Sr2CuO3 (Immm); r²SCAN; volume: 14 Å³ per atom; vs experiment: volume 14.54 Å³/atom (diffraction)
CuRh2Pt (I4/mmm, tetragonal); r²SCAN; volume: 14 Å³ per atom
MgBeAsH (P3m1, trigonal); SOGGA; volume: 13 Å³ per atom
PbHg2ZnS4 (I-42m, tetragonal); mBEEF; volume: 26 Å³ per atom
rock salt zirconium(IV) carbide (Fm-3m, cubic), +1.5% (110) biaxial strain; MS-PBEl; volume: 13 Å³ per atom; vs experiment: unstrained ZrC (Fm-3m): volume 12.98 Å³/atom (298 K, diffraction)
Ti2PtNiSi2 (Pmn21, orthorhombic); PBEsol; volume: 14 Å³ per atom
PbTe2 (Pnnm, orthorhombic); GFN1-xTB (tight binding); volume: 34 Å³ per atom
Sc6WO12 (R-3, rhombohedral); LDA; volume: 11 Å³ per atom; vs experiment: volume 11.66 Å³/atom (diffraction)
D019 Ti3Ga (P63/mmc); r²SCAN; volume: 16 Å³ per atom; vs experiment: volume 16.54 Å³/atom (diffraction)
Pb3Zn2SeSTe3 (Cm, monoclinic); MACE-MPA-0 (machine-learned potential); volume: 33 Å³ per atom
BaMg (Imma, orthorhombic); PBEsol; volume: 39 Å³ per atom
Zn2Sn2AsBi2Sb (P1, triclinic); r²SCAN; volume: 31 Å³ per atom
SrPtWO6 (P312); vdW-DF-C09; volume: 14 Å³ per atom
berndtite (stannic sulfide) (P-3m1, trigonal), -1.5% (0001) biaxial strain; r2SCAN+D3(BJ); volume: 23 Å³ per atom
In2B3P4As (R3m, rhombohedral); PET-MAD-S 1.6 (machine-learned potential); volume: 17 Å³ per atom
zinc monoselenide (ZnSe) (Fm-3m, cubic), +3% (001) biaxial strain; HSE06; volume: 20 Å³ per atom; vs experiment: unstrained ZnSe (F-43m): volume 22.55 Å³/atom (diffraction)
CaAuZn2Sn (Fmm2, orthorhombic); HSE06; volume: 22 Å³ per atom
Fr2RbBiH6 (Fm-3m, cubic); r²SCAN; volume: 25 Å³ per atom
YScIn2N4 (Cm); PET-OMAD-S (machine-learned potential); volume: 13 Å³ per atom
Mg2Zn2SnPbO8 (C2/m, monoclinic); HSE12; volume: 12 Å³ per atom
Ta3Nb2 (R-3m, rhombohedral); HISS; volume: 18 Å³ per atom
Pd4Se (P-421c, tetragonal), uniaxial strain ∥ [001]: +1.2%; r²SCAN; volume: 16 Å³ per atom
ScCo2ZnGe2 (P-3m1, trigonal); MACE-MPA-0 (machine-learned potential); volume: 15 Å³ per atom
Al4PSb3 (I-42m, tetragonal); PBEsol; volume: 27 Å³ per atom